Computed values

Q: What does r2SCAN+rVV10 give for Rh7Ag in Fm-3m ((001)-plane biaxial strain: +1.2%)?
A: The atomic volume is 14.1 Å3/atom.

Q: What does HSE06 give for CdCrF6 in R-3 (same cell size and shape as CdMoF6)?
A: The highest spin moment of any atom is 1.749 Bohr magnetons.

Q: What does r²SCAN give for cubic quadruple perovskite CaMn7O12 (remark: not the ground state)?
A: The atomic volume is 10.0 Å3/atom.
When CaMn7O12 (R-3) is measured, the volume is 10.01 Å³/atom (293 K, diffraction).

Q: What does PET-OMat-S (machine-learned potential) give for Tl2LiMnH6 in P-3m1 (remark: doubtful: it relaxed to a cell whose proportions differ from the given one's by over 8%)?
A: The B0 is 16 GPa.

Q: What does PET-OMat-S (machine-learned potential) give for Nb3Co3Cu4 in P3m1?
A: The lowest zone-center optical phonon frequency (negative if imaginary) is 34.76 1/cm.

Q: What does HSE06 give for MgMn3Hg2Te6 in C2?
A: The theoretical Eg is 1.32 eV.

Q: What does PBEsol give for MgFePd6 in Cmmm?
A: The atomic volume is 14.4 Å3/atom.

Q: What does MACE-MPA-0 (machine-learned potential) give for ordered WReSe2.5Te1.5 in P3m1 (remark: doubtful: it includes the strain energy of another functional's geometry)?
A: The formation energy is -0.17 eV/atom.

Task: estimate the MACE-MPA-0 (machine-learned potential) result for Zr2Co2Sn in P4/mbm (ε_[001] = +3%, uniaxial).
Answer: atomic volume 17.0 Å3/atom

Task: estimate the LAK result for a sheet of CrOCl (+0.5% uniaxial strain in its plane, at right angles to a shortest lattice vector).
Answer: magnetic moment 1.00 μ_B/atom

Task: estimate the SevenNet-0 (machine-learned potential) result for CoPt4Ni3 in I4/mmm (pressure: 3 GPa).
Answer: atomic volume 13.2 Å3/atom

Task: estimate the PBEsol result for SrIr2Si2 in I4/mmm (remark: without LO-TO splitting).
Answer: ω_max(Γ) 402 1/cm

Task: estimate the PET-MAD-S 1.6 (machine-learned potential) result for Cu2ZnTiS2Se2 in Fmm2.
Answer: B0 75 GPa

Q: What does HSE06 give for CaMgGe2P4 in I-4 (same cell size and shape as CaMgSi2P4)?
A: The theoretical Eg is 1.53 eV.

Task: estimate the PBEsol+DMFT result for CoIn3Ni4 in P4/mmm.
Answer: largest paramagnetic-state d-shell local moment at long times 1.742 Bohr magnetons and largest unscreened (instantaneous) d-shell local moment 1.917 Bohr magnetons

Q: What does LAK give for Ti3Ru4 in I4/mmm (same cell size and shape as Ti3Cu4)?
A: The theoretical Eg is 0.00 eV.

Task: estimate the PBEsol result for ZrNbPd2Si4 in Pm.
Answer: Nb-site bond length averaged over the 7 nearest neighbours 2.620 angstrom

Task: estimate the MVS result for Mn2GeSe4 in I-42m.
Answer: magnetic moment 0.00 μ_B/atom

Q: What does r²SCAN give for Fe4Co4PtNi in Amm2?
A: The density of states N(E) averaged over approximately EF ± 0.2 eV is 0.735 states/eV per atom, the spin polarization near the Fermi level is -66.62 % and the highest spin moment of any atom is 2.961 Bohr magnetons.

Q: What does SevenNet-l3i5 (machine-learned potential) give for V5MoC4 in P4/m?
A: The atomic volume is 9.6 Å3/atom.

Task: estimate the PBEsol+SOC result for Co3Fe in P63/mmc.
Answer: magnetic moment 1.78 μ_B/atom

Q: What does DD-r2SCANH give for Y2CN2O2 in P63/mmc?
A: The theoretical Eg is 6.04 eV.

Q: What does rev-vdW-DF2 give for Ca2Ir3As4 in P4mm (ε_[001] = +1.5%, uniaxial) (remark: doubtful)?
A: The density of states N(E) averaged over approximately EF ± 0.2 eV is 0.408 states/eV per atom.

Q: What does vdW-DF-cx give for Cd4ZnGaN2 in P-6m2?
A: The density of states N(E) averaged over approximately EF ± 0.2 eV is 0.394 states/eV per atom.